First-principles data

tetragonal CoNiSi$_4$ (101) surface (P4/mmm), 9.3 Å thin film
functional: PET-OMAD-S (machine-learned potential)
specific surface energy: 1.49 J m⁻²

monoclinic ordered SnS$_{0.5}$Se$_{1.5}$ (Pm), ultrathin sheet, 2L
functional: PBE0@PBE
remark: doubtful
EA: 4.95 eV

β-Zr$_2$N$_2$S, neutral vacancy on the S sublattice, 30-atom simulation cell, with respect to the elemental phases
functional: DFT-PBEsol
defect formation enthalpy ΔH$_f$: 3.71 eV

SnGe2SiO8 (P-1)
functional: DFT-PBEsol
mean interatomic distance between tin and its 6 nearest neighbouring atoms: 2.030 Å

wurtzite BN (11$\bar{2}$0) surface, 3.8 Å thin film
functional: DFT-r2SCAN
remark: doubtful: it includes the strain energy of another functional's geometry
specific surface energy: 2.69 J m⁻²

tetragonal TlInTe2 (I4/mcm)
functional: DFT-r2SCAN
average volume per atom: 34.1 Å³ per atom
lab value: volume = 32.38 Å³/atom (diffraction)

rhombohedral BiSbSTe$_2$ (R3m), ultrathin sheet, 1-layer-thick film
functional: DFT (LDA)
remark: doubtful: it includes the strain energy of another functional's geometry
enthalpy of formation: -0.15 eV/atom

cubic Ru (Fm$\bar{3}$m)
functional: DFT-PBEsol
DOS near E$_F$ (about ±0.4 eV): 1.063 states/eV per atom
Drude ħω_p (rms average over x, y and z): 10.70 eV
direction-averaged ρλ: 3.468 10⁻¹⁶ Ω m²
lab value: Ru (P63/mmc): product of resistivity and mean free path = 5.06 10⁻¹⁶ Ω m² (film, by Fuchs' model, Fuchs-Sondheimer fit of resistivity against thickness)

monoclinic ordered W$_{0.6}$Mo$_{0.4}$ (100) surface (C2/m), 10.6 Å thin film
functional: vdW-DF-cx
calculated energy gap: 0.00 eV

tetragonal CdTeMoO$_6$ (P$\bar{4}$2$_1$m), ultrathin sheet, 2L
functional: HSE06@PBE
calculated direct band gap: 4.727 eV
lab value: bulk CdTeMoO6 (tetragonal, P-421m): band gap = 3.59 eV

rhombohedral In$_2$Al$_3$As$_4$Sb (11$\bar{2}$0) surface (R3m), 4.2 Å thin film
functional: DFT-PBEsol
average nearest-neighbor distance ⟨d$_{NN}$⟩: 2.473 Å
film thickness measured between the outermost atomic centers: 2.975 Å
min. internuclear distance: 2.404 Å

CaCd2P2 (P-3m1), (11-20) surface, 6.4 Å film
functional: DFT-r2SCAN
EA: 3.84 eV